Computed values

We ran PET-OMAD-S (machine-learned potential) on KAlSb (C2/m) and found that its ΘD (elastic) is 173.8 K.

When Cu1 Li1 O2 Sr1 (Imma, no. 74) (superlattice period 1 + 1) is calculated with MACE-MPA-0 (machine-learned potential), the formation energy from the elements is -1.8 eV per atom.

We ran DFT-r2SCAN on Lu6Al2CO (P4/mmm) (2 + 2 superlattice) and found that its volume is 20 Å³ per atom.

We ran DFT-HSE06 on Cs1 K1 N4 Nb1 V1 (F-43m, no. 216) (superlattice period 1 + 1) and found that its ρ_calc is 3.986 g/cm³, its mean nearest-neighbor separation is 2.236 Å, its unit cell dimension a is 8.526 Å, its mean separation ⟨d⟩ between vanadium and its 4 closest neighbors is 1.782 Å and its mean separation ⟨d⟩ between niobium and its 4 closest neighbors is 1.910 Å.

When Au1 Sn2 Sr1 (Cmcm, no. 63) is calculated with N12, the formation energy from the elements is -0.5 eV per atom.

We ran DFT-r2SCAN on Cs1 P1 Zn1 (P63/mmc, no. 194) and found that its mh* (harmonic average over directions) is 0.222 m₀, its Voigt–Reuss–Hill shear modulus is 26.90 GPa, its polycrystalline Young's modulus (Hill) is 65.60 GPa, its C11 is 101.4 GPa, its C12 is 27.53 GPa and its C13 is 9.38 GPa.

When ordered RbZnAs0.5P0.5 (P-6m2, no. 187) (superlattice period 1 + 1) is calculated with PET-MAD-S 1.6+D3(BJ) (machine-learned potential), the ΘD (elastic) is 283.8 K.

We ran DFT-HSE06 on Co4 Fe1 Nb1 (F-43m, no. 216) and found that its total magnetic moment per atom is 1.5 μB per atom.

When Ta1 Ti1 (P4/nmm, no. 129) (superlattice period 2 + 2) is calculated with WC, the density of electronic states g(E) within roughly 0.4 eV on either side of the Fermi level is 1.730 states/eV per atom.

We ran DFT-PBEsol on MnPd4Cu3 (P4/mmm) and found that its total magnetic moment per atom is 0.6 μB per atom.

We ran DFT-PBEsol on Nb2 Pd3 Pt3 (Pmmn, no. 59) (superlattice period 2 + 2) and found that its volume is 15 Å³ per atom.

When ordered Hf0.25Zr0.25Ti0.5Se0.5Te1.5 (Pm, no. 6) (superlattice period 2 + 2) is calculated with r2SCAN+D3(BJ), the ρ_calc is 6.434 g/cm³, the mean nearest-neighbor separation is 2.695 Å, the unit cell dimension a is 6.611 Å, the unit-cell parameter b is 3.818 Å, the cell length c is 26.36 Å and the conventional unit-cell parameter β is 90.06 degrees.

We ran DFT-r2SCAN on Pd1 Pt1 Si1 (P4/mmm, no. 123) (superlattice period 2 + 2) and found that its ρ_calc is 11.83 g/cm³, its mean nearest-neighbor separation is 2.459 Å, its unit cell dimension a is 3.951 Å, its cell length c is 11.85 Å, its mean separation ⟨d⟩ between platinum and its 10 closest neighbors is 2.700 Å and its mean separation ⟨d⟩ between palladium and its 10 closest neighbors is 2.696 Å.

We ran DFT-PBEsol on Br1 Cl1 H2 O2 Pb2 (P3m1, no. 156) and found that its volume is 19 Å³ per atom.

We ran MACE-MPA-0 (machine-learned potential) on B2 Ga2 P3 Sb1 (P3m1, no. 156) and found that its bulk elastic modulus is 33 GPa.

When Ru3Co2Ni (P3m1) is calculated with DFT (LDA) (remark: doubtful: it includes the strain energy of another functional's geometry), the formation energy from the elements is 0.1 eV per atom.

We ran DFT-HSE06 on As2 Ca2 Eu2 O1 (Cmm2, no. 35) (superlattice period 2 + 2) and found that its total magnetic moment per atom is 2.0 μB per atom.

When In1 Mg1 Zr2 (P4/mmm, no. 123) is calculated with DFT-HSE06, the density of electronic states g(E) within roughly 0.4 eV on either side of the Fermi level is 0.672 states/eV per atom.

We ran rMS-RPBEl on Co1 Ir1 Li1 Si1 (F-43m, no. 216) (superlattice period 1 + 1) and found that its formation energy from the elements is -0.5 eV per atom.

When Si1 Ti2 (P4/nmm, no. 129) is calculated with DFT-r2SCAN, the bulk elastic modulus is 137 GPa.

When ScCoBC (Pmm2) (1 + 1 superlattice) is calculated with DFT-PBEsol, the ΘD (elastic) is 568.1 K.

When As1 Ir2 La1 Si1 (I4mm, no. 107) is calculated with r2SCAN+rVV10, the formation energy from the elements is -1.0 eV per atom.

We ran DFT (LDA) on hcp Nb (P63/mmc) and found that its volume is 18 Å³ per atom. In experiments on Nb (Im-3m), the volume is 18.56 Å³/atom (diffraction).

We ran DFT-HSE06 on a sheet of Mn1 Se1 Te1 (parallel-stacked bilayer, Se on top of Mn) (remark: doubtful) and found that its electron work function is 4.9 eV.

We ran AM05 on Cu1 Ni1 Rh4 W2 (P4/nmm, no. 129) (superlattice period 2 + 2) and found that its density of electronic states g(E) within roughly 0.4 eV on either side of the Fermi level is 0.734 states/eV per atom.

We ran HSE12 on B1 C1 Cr4 (P4/nbm, no. 125) (superlattice period 1 + 1) and found that its computed VBM–CBM gap is 0.0 eV.

When Ba1 Ge1 Pd1 Ru1 Si1 (C222, no. 21) (superlattice period 1 + 1) is calculated with DFT-r2SCAN, the reflectivity R(λ = 589 nm) is 44.67 %, the refractive index n (λ = 589 nm) is 2.763, the imaginary refractive index (589 nm) is 2.412, the refractive index n (λ = 193 nm) is 1.735 and the imaginary refractive index (193 nm) is 1.531.

When magnesium cyanamide (R-3m, no. 166) is calculated with DFT-HSE06, the unit cell dimension a is 3.270 Å, the cell length c is 14.10 Å, the ρ_calc is 2.454 g/cm³, the mean nearest-neighbor separation is 1.466 Å and the mean separation ⟨d⟩ between magnesium and its 6 closest neighbors is 2.200 Å. In the lab, it shows a = 3.273, c = 14.128 Å (powder X-ray diffraction).

When a sheet of zinc metastannate is calculated with HSE06+D3(BJ) (remark: doubtful), the E_vac − E_CBM is 5.9 eV.

When Al3 Cu2 (P-3m1, no. 164) is calculated with EAM (force field), the volume is 16 Å³ per atom.

We ran DFT-PBEsol on Ag2 As2 Ba1 (I4/mmm, no. 139) and found that its formation energy from the elements is -0.5 eV per atom.

When ordered Zr0.5Ti0.5Te2 (C2/m, no. 12) is calculated with HSE06+D3(BJ) (remark: doubtful: it includes the strain energy of another functional's geometry), the formation energy from the elements is -0.9 eV per atom.